Computed values

HSE06@PBE gives Al₃GaIn₂N₆ (space group Cm, no. 8) a calculated largest eigenvalue gap in the neighborhood of the Fermi level of 2.870 eV and a calculated HOMO-LUMO energy gap ΔEHL of 2.870 eV.
DFT-HSE06 gives Ge₄SSe₃ (space group Pm, no. 6) a calculated largest eigenvalue gap in the neighborhood of the Fermi level of 1.339 eV and a calculated HOMO-LUMO energy gap ΔEHL of 1.339 eV. Experimentally, GeS0.25Se0.75 (alloy, Pnma) has a band gap of 1.27 eV (nanostructure, diffuse reflectance).
r2SCANh predicts that a neutral vacant O site (Va_{O}) (4-fold site) in TiHf₃O₈ (space group I-42m, no. 121) (24-atom host supercell) has a calculated largest eigenvalue gap in the neighborhood of the Fermi level of 3.039 eV and a calculated HOMO-LUMO energy gap ΔEHL of 1.385 eV.
DFT (LDA) gives Cd₄PbS₅ (space group C2/m, no. 12) a calculated largest eigenvalue gap in the neighborhood of the Fermi level of 0.424 eV and a calculated HOMO-LUMO energy gap ΔEHL of 0.424 eV.